Calculations on rhombohedral BiAm [R-3m] with vdW-DF2 yield a N(E) within ~0.4 eV of E<sub>F</sub> of 2.623 states/eV per atom and a maximum site-projected spin moment of 6.565 μ_B.
Calculations on monoclinic Co<sub>4</sub>AsP<sub>3</sub>Se<sub>4</sub> [Cm] with DFT-r2SCAN yield a N(E) within ~0.4 eV of E<sub>F</sub> of 0.117 states/eV per atom.
Calculations on tetragonal Sn<sub>2</sub>AuPt<sub>9</sub> [P4/mmm] with BLYP yield a N(E) within ~0.4 eV of E<sub>F</sub> of 0.781 states/eV per atom.
With AM05, we obtain for CuPdAu7 [P312] a N(E) within ~0.4 eV of E<sub>F</sub> of 0.330 states/eV per atom.
With TASK, we obtain for orthorhombic PtZrGe [Pnma] (+1% (001) biaxial strain) a N(E) within ~0.4 eV of E<sub>F</sub> of 0.198 states/eV per atom.
Calculations on orthorhombic Ti<sub>6</sub>CuCo<sub>5</sub> [Cmmm] (in the Co<sub>5</sub>CuAl<sub>6</sub> lattice) with DFT-PBEsol yield a N(E) within ~0.4 eV of E<sub>F</sub> of 1.105 states/eV per atom, a VRH shear modulus G of 53.44 GPa, a VRH Young's modulus of 150.9 GPa, a Poisson's ratio from the Hill-averaged bulk and shear moduli of 0.412, an aggregate compressional wave velocity V<sub>P</sub> of 6.786 km s⁻¹ and a speed of sound (shear waves, polycrystal) of 2.625 km s⁻¹.
With DFT-r2SCAN, we obtain for monoclinic AlHfZr<sub>4</sub>N<sub>6</sub> [C2/m] (+1% (001) biaxial strain) a N(E) within ~0.4 eV of E<sub>F</sub> of 0.255 states/eV per atom, a strain-induced change in total energy of 2.948 meV atom⁻¹ and a half-trace of the in-plane stress tensor (compression negative) of 3.654 GPa.
Calculations on monoclinic Pt<sub>7</sub>CoGe<sub>4</sub> [Pm] (+2% (001) biaxial strain) with DFT-PBEsol yield a N(E) within ~0.4 eV of E<sub>F</sub> of 0.398 states/eV per atom, a strain-induced change in total energy of 6.661 meV atom⁻¹ and a half-trace of the in-plane stress tensor (compression negative) of 3.657 GPa.
Calculations on ReMo<sub>3</sub>S<sub>8</sub> [Imm2] with optB88-vdW yield a N(E) within ~0.4 eV of E<sub>F</sub> of 0.267 states/eV per atom.
With r²SCAN+SOC, we obtain for monoclinic WPS<sub>5</sub> [C2/c] a N(E) within ~0.4 eV of E<sub>F</sub> of 0.323 states/eV per atom.
With DFT-PBEsol, we obtain for orthorhombic ordered Hf<sub>0.5</sub>Zr<sub>0.5</sub>SnAs [Pmma] a N(E) within ~0.4 eV of E<sub>F</sub> of 0.431 states/eV per atom and a ΔE relative to the P4mm configuration of -0.313 meV atom⁻¹.
With DFT-r2SCAN, we obtain for monoclinic HgPbTe<sub>2</sub> [C2/m] (R-3m ordered phase) a N(E) within ~0.4 eV of E<sub>F</sub> of 0.313 states/eV per atom and a ΔE relative to the C2/m configuration of 3.730 meV atom⁻¹.
Calculations on Hf5Zr3N8 [P2/m] (-1.5% biaxial strain in the (001) plane) with DFT-r2SCAN yield a N(E) within ~0.4 eV of E<sub>F</sub> of 0.274 states/eV per atom, a strain-induced change in total energy of 8.530 meV atom⁻¹ and a half-trace of the in-plane stress tensor (compression negative) of -7.685 GPa.
With HSE12s, we obtain for trigonal Al<sub>5</sub>GaN<sub>5</sub>Sb [P3m1] a N(E) within ~0.4 eV of E<sub>F</sub> of 0.075 states/eV per atom.
Calculations on triclinic Cu<sub>2</sub>AgCo<sub>9</sub> [P-1] (P-1 ordered phase, 67% dissimilar pairs) with DFT-PBEsol yield a N(E) within ~0.4 eV of E<sub>F</sub> of 1.180 states/eV per atom, a spin polarization near the Fermi level of -72.37 %, a largest normal-mode wavenumber at the simulation cell's Brillouin-zone center of 281.1 cm⁻¹, a maximum site-projected spin moment of 1.738 μ_B and a ΔE relative to the C2/m configuration of 3.203 meV atom⁻¹.
With DFT-PBEsol, we obtain for Ga3Al4N3As4 [Imm2] (+6.75% shear strain between [010] and [001]) a N(E) within ~0.4 eV of E<sub>F</sub> of 0.130 states/eV per atom, a strain-induced change in total energy of 14.18 meV atom⁻¹ and a τ<sub>shear</sub> of 4.005 GPa.
Calculations on trigonal ZrV<sub>4</sub>S<sub>10</sub> [P-3m1] (-1% (0001) biaxial strain) with r²SCAN+rVV10 yield a N(E) within ~0.4 eV of E<sub>F</sub> of 0.459 states/eV per atom, a spin polarization near the Fermi level of 81.80 %, a maximum site-projected spin moment of 1.203 μ_B, a strain-induced change in total energy of 2.282 meV atom⁻¹ and a half-trace of the in-plane stress tensor (compression negative) of -1.847 GPa.
Calculations on monoclinic Gd<sub>2</sub>BaTe<sub>3</sub> [C2/m] with DFT-PBEsol yield a N(E) within ~0.4 eV of E<sub>F</sub> of 2.306 states/eV per atom and a maximum site-projected spin moment of 6.915 μ_B.
Calculations on triclinic Ni<sub>3</sub>CoTi<sub>4</sub> [P-1] (P-1 ordered phase, 50% dissimilar pairs) with r²SCAN+rVV10 yield a N(E) within ~0.4 eV of E<sub>F</sub> of 0.724 states/eV per atom and a total energy with respect to the Cm configuration with 50% unlike-atom pairs of -2.210 meV atom⁻¹.
With DFT-PBEsol, we obtain for trigonal SbB<sub>7</sub>P<sub>6</sub>As<sub>2</sub> [P3m1] a N(E) within ~0.4 eV of E<sub>F</sub> of 0.070 states/eV per atom.
With DFT (LDA), we obtain for orthorhombic CuMoTi<sub>6</sub> [Cmmm] a N(E) within ~0.4 eV of E<sub>F</sub> of 1.339 states/eV per atom.
With DFT-r2SCAN, we obtain for trigonal CuLiNaF<sub>6</sub> [P312] a N(E) within ~0.4 eV of E<sub>F</sub> of 0.313 states/eV per atom, a spin polarization near the Fermi level of 97.81 % and a maximum site-projected spin moment of 0.591 μ_B.
Calculations on orthorhombic Ru<sub>6</sub>NbTi<sub>5</sub> [Immm] with vdW-DF3-opt1 yield a N(E) within ~0.4 eV of E<sub>F</sub> of 0.508 states/eV per atom.
With rVV10, we obtain for orthorhombic SnReMo<sub>2</sub>S<sub>8</sub> [Amm2] a N(E) within ~0.4 eV of E<sub>F</sub> of 0.310 states/eV per atom and a total energy with respect to the Pmm2 configuration with 57% unlike-atom pairs of -6.635 meV atom⁻¹.
With LAK, we obtain for cubic Cu<sub>3</sub>CaO<sub>4</sub> [Pm-3n] a N(E) within ~0.4 eV of E<sub>F</sub> of 0.395 states/eV per atom.
With SOGGA11, we obtain for tetragonal In<sub>3</sub>NiAg<sub>12</sub> [P4/mmm] (-2.4% [001] uniaxial strain) a N(E) within ~0.4 eV of E<sub>F</sub> of 0.391 states/eV per atom.
Calculations on PdF2-type CoF<sub>2</sub> (uudd state) with DFT-PBEsol yield a N(E) within ~0.4 eV of E<sub>F</sub> of 1.294 states/eV per atom, a maximum site-projected spin moment of 2.596 μ_B and a ΔE with respect to the parallel-spin start of 37.31 meV per Co atom. Measurements on CoF2 (P42/mnm) find an ordered moment of 2.57 μB (for Co, at a low temperature).
With SOGGA, we obtain for orthorhombic WNb<sub>11</sub> [Immm] (+1.5% [010] uniaxial strain) a N(E) within ~0.4 eV of E<sub>F</sub> of 1.330 states/eV per atom.
With DFT-PBEsol, we obtain for Zr8Ag4Zn3Hg [Immm] a N(E) within ~0.4 eV of E<sub>F</sub> of 0.936 states/eV per atom.
With DFT-PBEsol, we obtain for R-phase TiNi [P-3] a N(E) within ~0.4 eV of E<sub>F</sub> of 1.187 states/eV per atom.
With DFT-PBEsol, we obtain for monoclinic ordered TaMo<sub>0.5</sub>W<sub>0.5</sub>N [P2<sub>1</sub>/m] a N(E) within ~0.4 eV of E<sub>F</sub> of 0.270 states/eV per atom.
With DFT-r2SCAN, we obtain for orthorhombic ordered NbSe<sub>0.5</sub>S<sub>0.5</sub> [Fmm2] a N(E) within ~0.4 eV of E<sub>F</sub> of 0.639 states/eV per atom and a total energy with respect to the Pmm2 configuration with 25% unlike-atom pairs of 10.04 meV atom⁻¹.